Ba2VO4 (P21/c), (010) surface, ending in half a plane of Ba2O2 over Ba
functional: r²SCAN+U
remark: The ionisation energy lies outside the usual range, so it may be wrong
tensile surface stress averaged over directions: 0.0 N/m

monoclinic AgZnGaS3 (Cm), vacant silver site, defect formation energy minimized over growth conditions
functional: r²SCAN with HSE06 band edges
remark: further charges may be stable
formation energy with Fermi level at valence band top (charge +1): 1.08 eV
formation energy with Fermi level at valence band top (charge -1): 1.06 eV

triclinic Ge5Si11 (P1), arsenic substituting for germanium, 1a (0.0, 0.87, 0.37)
functional: HSE06
remark: further charges may be stable
transition level above valence band (+1/0): 1.05 eV
transition level below conduction band (+1/0): 0.02 eV

antiperovskite Ti3InN, single aluminum impurity atom
functional: r²SCAN
remark: it replaces In
heat of solution at saturation: 0.18 eV
change of volume: -4.6 Å³ per solute atom

pyrochlore Y2V2O7, neutral vacant vanadium site, V-rich
functional: r²SCAN+U
formation energy: 6.5 eV

monoclinic BiAlCl6 (P21/c)
functional: r²SCAN+rVV10
volume: 28 Å³ per atom
measured: volume = 29.79 Å³/atom (diffraction)

SiS1.778Se0.222 (Ibam), random alloy
functional: HSE06
theoretical band gap: 3.6 eV

orthorhombic ScGeTe4 (Cmc21)
functional: r²SCAN+rVV10
formation energy: -0.6 eV per atom

monoclinic Sr2Ge2Se5 (P21/c), iodine substituting for selenium, 4e position (0.32, 0.51, 0.29), grown under conditions most conducive to this defect
functional: r²SCAN+rVV10 with HSE06 band edges
remark: further charges may be stable
formation energy with Fermi level in mid gap: 0.64 eV

orthorhombic Y3RuO7 (C2221), (011) facet, outermost layer O, subsurface 2 O, from the bulk band edges
functional: r²SCAN
ionization energy: 6.1 eV

monoclinic AgZnInTe3 (Cm), zinc on the indium site, defect formation energy minimized over growth conditions
functional: r²SCAN+rVV10 with HSE06 band edges
formation energy with Fermi level in mid gap: -0.05 eV

monoclinic NaBrF6 (C2/m)
functional: r²SCAN+rVV10
layer thickness between outermost nuclei: 2.59 Å
layer spacing in the crystal: 4.07 Å
shortest contact between layers: 2.82 Å